Task: estimate the LDA result for epsilon-FeSi (P2<sub>1</sub>3, no. 198) (under 12 GPa pressure).
Answer: volume 10 Å³ per atom

When ScBO3 (R-3c) is measured, the volume is 9.93 Å³/atom (diffraction).
Q: What does PBEsol give for calcite-type ScBO<sub>3</sub>?
A: The volume is 10 Å³ per atom.